Ti4Al2CN in P-3m1; DFT (LDA); volume: 12.9 Å³/atom
Cd2SeTe in R-3m; DFT-PBE; volume: 26.3 Å³/atom
rutile VO2, +1% (001) biaxial strain; DFT-r2SCAN (remark: doubtful); volume: 9.8 Å³/atom [measured: unstrained VO2 (P42/mnm): volume 9.77 Å³/atom (diffraction)]
PdPbBi in I4mm, +1% (001) biaxial strain; PBE+D3(BJ); volume: 24.2 Å³/atom